Computed values

crystal; space group; case; functional; electron affinity [eV]; lab value
S2W; P63/mmc, #194; nanosheet, thickness of 2 layers; DFT (PBE); 3.73; S2W (R3m): electron affinity = 3.62 eV (film, 1 layer, inverse photoemission with UPS)
GeS; -; neutral S vacancy in a sheet, cell size N_atoms = 32; HSE03; 3.65; -